Calculated properties

[MACE-MPA-0 (machine-learned potential)] Ti3Si (Pmmn): mean atomic volume = 15 Å³/atom
[PET-OMat-S (machine-learned potential)] hexagonal ordered NaSe0.5S0.5 (P63mc), +1.6% biaxial strain in the (10-10) plane, other dimensions held: ΔE vs. the undeformed cell = 1.848 meV atom⁻¹, mean biaxial stress (tension positive) = 0.740 GPa
[rMS-RPBEl] Pb2CdSSe2 (I4mm) (remark: doubtful: the gap is so narrow that the bands may be crossed or inverted): calculated direct band gap = 0.995 eV
[LDA (VWN)] rhombohedral ordered Cd0.5Hg0.5S (R3m), -0.75% biaxial strain in the (10-10) plane: calculated band gap E_g = 0.0 eV
[HSE06] rock-salt cadmium telluride (Fm-3m), -0.75% biaxial strain in the (110) plane: mean atomic volume = 28 Å³/atom [measured: unstrained CdTe (F-43m): volume 34.01 Å³/atom (diffraction)]
[PBEsol] orthorhombic Ru6Si5W (Cmmm): mean density of states in a window of roughly ±0.4 eV centred on E_F = 0.675 states/eV per atom, arithmetic mean of the Voigt and Reuss shear moduli = 91.53 GPa, aggregate Young's modulus Y (VRH) = 247.2 GPa, isotropic Poisson ratio (VRH) = 0.350, speed of sound (longitudinal, polycrystalline) = 6.293 km/s, transverse sound velocity v_t of the polycrystalline aggregate = 3.021 km/s
[HSEsol+SOC] orthorhombic C3TaTi3 (Cmcm): mean density of states in a window of roughly ±0.4 eV centred on E_F = 0.287 states/eV per atom
[PBEsol] cubic Ge6Ni7Zr4 (Im-3m): mean atomic volume = 14 Å³/atom
[HSE06] monoclinic GeSi5Ti3 (C2), -0.75% uniaxial strain along [100]: calculated band gap E_g = 0.0 eV
[LDA] cubic metallic lead (Pb) (Im-3m): mean density of states in a window of roughly ±0.2 eV centred on E_F = 0.572 states/eV per atom, average Fermi velocity = 13.38 10⁵ m/s
[PBEsol] cubic BaCuZn3 (Pm-3m): mean density of states in a window of roughly ±0.2 eV centred on E_F = 0.617 states/eV per atom, arithmetic mean of the Voigt and Reuss shear moduli = 28.19 GPa, aggregate Young's modulus Y (VRH) = 71.92 GPa, second-order elastic constant C11 = 134.9 GPa, second-order elastic constant C12 = 12.62 GPa, second-order elastic constant C44 = 15.79 GPa
[r2SCAN] rhombohedral AgCaITe (R-3m): reciprocal of the direction-averaged inverse hole effective mass = 0.562 m0
[PBEsol] orthorhombic Ca3Y (Cmmm): mean atomic volume = 37 Å³/atom
[WC] orthorhombic Fe13Ga3 (Amm2): mean density of states in a window of roughly ±0.4 eV centred on E_F = 0.858 states/eV per atom, spin polarisation in the vicinity of the Fermi level = -21.77 %, highest spin moment of any atom = 2.439 μ_B
[mBEEF] tetragonal Cu3Ti2 (I4/mmm), +1% biaxial strain in the (001) plane: magnetization M = 0.3 μB/atom
[PET-MAD-S 1.6 (machine-learned potential)] Cs2Rb2HgSb2 (R-3m), -2% biaxial strain in the (0001) plane: ΔE vs. the undeformed cell = 2.664 meV atom⁻¹, mean biaxial stress (tension positive) = -0.512 GPa
[PBEsol] zirconium triselenide (ZrSe3), freestanding sheet, +1.2% biaxial strain in its plane: ionisation energy = 5.3 eV
[PBEsol] tetragonal CoSi2Ta5 (P-4m2): mean atomic volume = 15 Å³/atom
[WC] rhombohedral CoRu3Sc2 (R-3m), -1% uniaxial strain along [0001]: magnetization M = 0.1 μB/atom
[HSE06+D3] triclinic C4H5N3O2 (P1), -2% uniaxial strain along [010] (remark: doubtful): conduction-band effective mass = 2.51 m0
[r2SCAN] cubic CoPbRhTi (F-43m) (remark: not the ground state): mean atomic volume = 16 Å³/atom
[BEEF-vdW] orthorhombic indium tantalate (InTaO4) (Cmc21) (remark: doubtful): reciprocal of the direction-averaged inverse hole effective mass = 1.540 m0
[GW (G0W0@HSE06)] MgIn2Se2Te2 (C2), -3.6% biaxial strain in the (001) plane, other dimensions held: calculated direct band gap = 2.225 eV
[r2SCAN] orthorhombic CaS3Sn (Cmcm), on the lattice of SrSnS3: K_0 = 45 GPa